Crystal & Symmetry & System & Theory & Remark & Result & experiment \\
\hline
Al4In2As3P3 & No. 156 & (0001) biaxial strain, ε = +0.75% & HSE06 & - & out-of-plane strain normal to (0001) -0.322 % & - \\
Ge3As2Sb & C2/m & -1.5% biaxial strain in the (001) plane & rev-vdW-DF2 & - & cell volume per atom 24.3 A^3/atom & - \\
Hg4MgS3Se2 & No. 160 & - & PBEsol & - & bulk modulus B 55 GPa & - \\
Sc3IrRhPb & I4/mmm & I4/mmm order with 80% unlike pairs & r2SCAN & - & cell volume per atom 19.4 A^3/atom & - \\
Zn3Pt12Cr & No. 123 & ε_biax = -1.5% in the (001) plane, all other strains zero & LDA (VWN) & - & density of states within about 0.4 eV of the Fermi energy 0.812 states/eV per atom; spin polarisation of the electronic states near the Fermi level 17.28 %; maximum site-projected spin moment 2.064 Bohr magnetons & - \\
Sn5Mg3 & No. 47 & - & PBEsol & doubtful: it relaxed to a cell whose proportions differ from the given one's by over 8% & density of states within about 0.2 eV of the Fermi energy 0.457 states/eV per atom & - \\
CO2 & No. 64 & under an applied pressure of 1 GPa & r2SCAN+rVV10 & without LO-TO splitting & highest optical phonon frequency at Γ 2392 cm-1 & CO2 (alpha-CO2 (cubic), Pa-3): highest zone-centre phonon 2344 cm⁻¹ (film, 65 K, infrared transmission spectroscopy) \\
TaCu3S3Te & No. 160 & - & MACE-MPA-0 (machine-learned potential) & - & cell volume per atom 22.9 A^3/atom & - \\
Pt2Co3Si5 & No. 12 & - & r2SCAN & - & density of states within about 0.2 eV of the Fermi energy 0.394 states/eV per atom & - \\
HfCuIr2Co2Al2 & P-4m2 & - & SOGGA & doubtful: it includes the strain energy of another functional's geometry & formation energy -0.54 eV/atom & - \\
Y5S6 & C2/m & +3.38% shear strain between [010] and [001] & AM05 & - & density of states within about 0.4 eV of the Fermi energy 0.356 states/eV per atom & - \\
MnB4 & No. 71 & up-up-down spin configuration & WC & - & density of states within about 0.4 eV of the Fermi energy 0.174 states/eV per atom; spin polarisation of the electronic states near the Fermi level 0.91 %; maximum site-projected spin moment 0.602 Bohr magnetons & - \\
AgCN & No. 160 & (11-20) biaxial strain, ε = -1% & LDA & doubtful: it relaxed to a cell whose proportions differ from the given one's by over 8% & hole effective mass (harmonic mean over directions) 1.140 m_0; elastic strain energy 3.071 meV/atom; average in-plane stress (tensile positive) -3.022 GPa & - \\
MoVTa3C5 & No. 8 & - & PET-OMat-S (machine-learned potential) & without LO-TO splitting & highest optical phonon frequency at Γ 683 cm-1 & - \\
Co4TaTi3Ge4 & No. 25 & - & MACE-MPA-0 (machine-learned potential) & - & bulk modulus B 146 GPa & - \\
NbSTe & No. 216 & - & PBEsol & - & cell volume per atom 23.9 A^3/atom & - \\
Sc2GeTe4 & No. 227 & - & r2SCAN & - & elastic constant C44 8.19 GPa; VRH Poisson's ratio 0.410; aggregate compressional wave velocity V_P 3.292 km s⁻¹; transverse elastic wave velocity in the polycrystal 1.285 km s⁻¹; Θ_D (elastic) 136.1 K & - \\
C4H3BrN2 & No. 14 & under an applied pressure of 6 GPa & PET-OMat-S+D3(BJ) (machine-learned potential) & doubtful: the cell isn't fully relaxed; without LO-TO splitting & highest optical phonon frequency at Γ 3180 cm-1 & - \\
Ga5Ni2Sr & No. 71 & - & r2SCAN & - & Θ_D (elastic) 355.6 K & - \\
NbTaIn2O8 & No. 3 & (010) biaxial strain, ε = +2.4% & PBEsol & - & lattice parameter a 4.961 angstrom; unit cell dimension b 5.663 angstrom; unit-cell edge length c 5.282 angstrom; theoretical density 7.066 g cm⁻³; average nearest-neighbor distance 1.974 angstrom; shortest center-to-vertex distance in the Ta coordination polyhedron 1.911 angstrom & - \\
Pb3Hg2S4Se & I-4m2 & on the lattice of Cd3Hg2S4Se & r2SCAN & - & hole effective mass (harmonic mean over directions) 0.699 m_0 & - \\
Fe2S2ClI & Pmm2 & - & vdW-DF-C09 & - & net magnetic moment μ 0.31 μB/atom & - \\
SnW3Se8 & No. 187 & - & r2SCAN & - & theoretical band gap E_g 0.00 eV & - \\
ReMoSe4 & - & two-dimensional crystal, +1% uniaxial strain along the shortest lattice vector & r2SCAN & - & lattice parameter a 3.294 angstrom; unit cell dimension b 5.788 angstrom; average nearest-neighbor distance 2.510 angstrom; geometric thickness (center to center of the outermost atoms) 3.479 angstrom; shortest center-to-vertex distance in the Se coordination polyhedron 2.487 angstrom; longest Se bond length in the first coordination shell 2.593 angstrom & - \\